At the r2SCAN, from the optical spectrum level, Ru$_{3}$ThC (Pm$\bar{3}$m) shows a plasma energy of the free electrons of 4.79 eV.
According to r2SCAN, PaLaN$_{2}$Se (Amm2) (temperature: 300) has a lattice thermal conductivity in its best direction at 300 K by the Boltzmann equation in r2SCAN of 14.81 W/(m K), a lattice thermal conductivity in its worst direction at 300 K by the Boltzmann equation in r2SCAN of 4.01 W/(m K), a ratio of the best direction's lattice thermal conductivity to the worst's at 300 K by the Boltzmann equation in r2SCAN of 3.70, a mean lattice thermal conductivity with one isotope of each element at 300 K by the Boltzmann equation in r2SCAN of 10.57 W/(m K), a mean width of the phonons, as a share of their frequency, at 300 K by the Boltzmann equation in r2SCAN of 1.1 % and a share of the lattice thermal conductivity that is tunnelling between modes at 300 K by the Boltzmann equation in r2SCAN of 1 %.
According to HSE06+D3, CuSe$_{2}$Br (P2$_{1}$/c) has a magnetic moment of 0.00 μB per atom.
At the anisotropic Eliashberg theory in PBEsol level, PdH (R3m) shows a superconducting temperature by anisotropic Eliashberg theory of 38.0 K. In experiments on PdH (Fm-3m), the superconducting temperature is 8.8 K.
According to r2SCAN+rVV10, Pb$_{2}$SiSe$_{4}$ (Pnma) has a lowest optical vibration of -51 cm⁻¹ and a highest vibration at Γ, with the longitudinal shift of 456 cm⁻¹.
According to r2SCAN, AlZr$_{2}$N MAX phase has a density of 5.66 g/cm³, an energy above competing phases of 51 meV/atom, a cohesive energy of 6.14 eV/atom and a states at Fermi level of 0.37 per eV per atom.
At the r2SCAN level, RuP$_{3}$ (Pnma) shows a density of 5.16 g/cm³, an energy above competing phases of 113 meV/atom, a cohesive energy of 4.61 eV/atom and a states at Fermi level of 0.50 per eV per atom.
At the HSE06 with spin-orbit coupling level, AgSb$_{2}$Se$_{3}$Cl (P2$_{1}$/m) shows a computed band gap of 0.75 eV.
At the G0W0@r2SCAN level, LiMgBO3 (C2/c) shows a least direct gap by G0W0 from r2SCAN of 8.51 eV and an excess of the least direct gap over the band gap by G0W0 from r2SCAN of 0.06 eV.
According to r2SCAN, CaIn2 (Imma) has a computed band gap of 0.00 eV.
According to r2SCAN, CsTaO$_{4}$H$_{2}$ (P31m) has a formation energy of -2.15 eV per atom.
According to vdW-DF3-opt2, NbCd$_{2}$AgF$_{6}$ (R$\bar{3}$) has a formation energy of -2.24 eV per atom.
At the r2SCAN level, NaLiSO4 (I-4) (remark: without LO-TO splitting) shows a highest zone-center phonon of 1104 cm⁻¹.
At the r2SCAN level, Mg6HfO8 (Fm-3m) shows a formation energy of -3.02 eV per atom.
According to PBE, Re2Ga3Ge (P4mm) has a formation energy of 0.04 eV per atom.
According to PBE, Cd$_{3}$Ca$_{2}$ (P4/mbm) has a density of 4.87 g/cm³, an energy above competing phases of 62 meV/atom, a cohesive energy of 1.50 eV/atom and a states at Fermi level of 0.74 per eV per atom.
According to HSE06, ReNaP$_{2}$ (P6$_{3}$/mmc) has a computed band gap of 1.50 eV.
At the r2SCAN level, SnPtIr$_{5}$Ti (P4/mmm) shows a computed band gap of 0.00 eV.
According to r2SCAN, Ba2YVO6 (Amm2) has an electronic permittivity by r2SCAN of 4.08.
At the r2SCAN+rVV10 level, Tl$_{3}$Te$_{4}$Br (P4/mmm) shows a magnetic moment of 0.00 μB per atom.
According to r2SCAN, AlWO4 (C2/m) has a density of 6.57 g/cm³ and a cohesive energy of 6.40 eV/atom. Experiment gives it a density of 7.69 g/cm³ (single crystal).
According to r2SCAN, Co$_{2}$YSi$_{2}$ (I4/mmm) has a phonon-limited resistivity at 300 K along the best direction in r2SCAN of 7.89 μΩ cm, a ratio of the highest to the lowest resistivity by direction in r2SCAN of 2.08, a phonon-limited resistivity at 77 K by Ziman's formula in r2SCAN of 1.20 μΩ cm, a rise of the phonon-limited resistivity with temperature at 300 K in r2SCAN of 0.40 % per K, a Drude lifetime of the electrons at 300 K of 24.1 fs and a plasma energy in r2SCAN of 4.10 eV.
According to phonons alone in r2SCAN, at 300 K, BeThC (P6$_{3}$/mmc) has a mean free path of electrons at 300 K in r2SCAN of 19.1 nm.
According to HSE06, delafossite copper scandium oxide (R$\bar{3}$m) has a volume of 12.8 Å³ per atom. As measured, it has a volume of 12.75 Å³/atom (diffraction).
According to r2SCAN with independent particles and HSE06's gap, potassium cadmium fluoride (KCdF$_{3}$) (P4/mbm) (gap: HSE06, wavelength: 589, thickness: 500) has an electronic permittivity by independent particles of 2.19.
At the r2SCAN level, ZrLiTe$_{2}$ (P$\bar{3}$m1) shows a computed band gap of 0.00 eV.
According to r2SCAN, ZrRuTe (F-43m) has a density of 8.53 g/cm³, an energy above competing phases of -53 meV/atom and a cohesive energy of 5.58 eV/atom.
At the HSE06 level, strontium azide (Sr(N$_{3}$)$_{2}$) (Fddd) shows a computed least direct gap of 5.00 eV.
According to r2SCAN, lanthanum metaphosphate (LaP$_{3}$O$_{9}$) (C222$_{1}$) has a magnetic moment of 0.00 μB per atom.
According to r2SCAN, ZnYGe (P$\bar{6}$m2) has a magnetic moment of 0.00 μB per atom.
At the phonons alone in r2SCAN, at 300 K level, ThPo (Pm$\bar{3}$m) shows a mean free path of electrons at 300 K in r2SCAN of 24.6 nm.
At the r2SCAN with independent particles and r2SCAN's gap, where absorption reaches 1 per μm level, Zn$_{2}$Ca$_{3}$As$_{2}$H$_{4}$ (R$\bar{3}$m) (remark: by direct transitions alone, 1.51 eV above the indirect gap) shows a photon energy at which absorption reaches 1 per μm of 2.31 eV.